Calculations on Ir5CoAl6 [Cmmm, #65] (uniaxial strain ∥ [100]: +2%) with DFT (PBE) yield a lattice constant a of 4.326 Å, a unit-cell parameter b of 12.68 Å, a c-axis length of 5.933 Å, a density of 12.06 g/cm3, an average nearest-neighbor distance of 2.555 Å and a shortest center-to-vertex distance in the Co coordination polyhedron of 2.533 Å.
With DFT (PBE), we obtain for ordered ZnSe0.75Te0.25 [Cm, #8] (uniaxial strain ∥ [010]: +2%) a lattice constant a of 13.68 Å, a unit-cell parameter b of 4.225 Å, a c-axis length of 7.109 Å, a density of 5.149 g/cm3, an average nearest-neighbor distance of 2.504 Å and a shortest center-to-vertex distance in the Te coordination polyhedron of 2.629 Å.
With r2SCAN meta-GGA, we obtain for Y2CuGa8 [P4/mmm, #123] a lattice constant a of 4.301 Å, a c-axis length of 10.90 Å, a density of 6.581 g/cm3, an average nearest-neighbor distance of 2.756 Å, a shortest center-to-vertex distance in the Cu coordination polyhedron of 2.522 Å and a longest Cu–neighbour distance in the first coordination sphere of 2.522 Å.
Calculations on Ni3Hg2Ga [P4/mmm] (+0.75% uniaxial strain along [110]) with DFT (PBE) yield a lattice constant a of 2.997 Å, a c-axis length of 9.838 Å, a density of 12.16 g/cm3, an average nearest-neighbor distance of 2.615 Å, a shortest center-to-vertex distance in the Ga coordination polyhedron of 2.491 Å and a longest Ga–neighbour distance in the first coordination sphere of 2.505 Å.
Experiment gives unstrained NaNbO3 (natroniobite) a density of 4.4 g/cm³ (natural mineral). With DFT (PBE), we obtain for NaNbO3 [R3m, #160] (+1.5% (0001) biaxial strain) a lattice constant a of 5.716 Å, a c-axis length of 6.887 Å, a density of 4.189 g/cm3, a shortest center-to-vertex distance in the O coordination polyhedron of 1.894 Å, a longest O–neighbour distance in the first coordination sphere of 2.144 Å and an εzz (z normal to the (0001) plane) of -1.168 %.
With DFT (PBE), we obtain for TiPt2NiSi4 [Pm, #6] (+1.6% (010) biaxial strain) a lattice constant a of 5.615 Å, a unit-cell parameter b of 3.428 Å, a c-axis length of 6.235 Å, a density of 8.428 g/cm3, an average nearest-neighbor distance of 2.431 Å and a shortest center-to-vertex distance in the Ni coordination polyhedron of 2.374 Å.
As measured, unstrained CdTe (cubic, F-43m) has a density of 5.86 g/cm³. As measured, unstrained CdTe (zinc blende, F-43m) has a = 6.482 Å. With r2SCAN meta-GGA, we obtain for zinc-blende CdTe [F-43m] (-2.4% uniaxial strain along [111]) a lattice constant a of 6.538 Å, a density of 5.709 g/cm3, an average nearest-neighbor distance of 2.820 Å, a shortest center-to-vertex distance in the Te coordination polyhedron of 2.820 Å, a longest Te–neighbour distance in the first coordination sphere of 2.835 Å and an average transverse strain of 0.714 %.
With DFT (PBE), we obtain for ordered TiTa0.5Nb0.5SiGe [Pmm2, #25] (+2% (010) biaxial strain) a lattice constant a of 3.692 Å, a unit-cell parameter b of 4.579 Å, a c-axis length of 7.728 Å, a density of 7.258 g/cm3, an average nearest-neighbor distance of 2.631 Å and a shortest center-to-vertex distance in the Ti coordination polyhedron of 2.588 Å.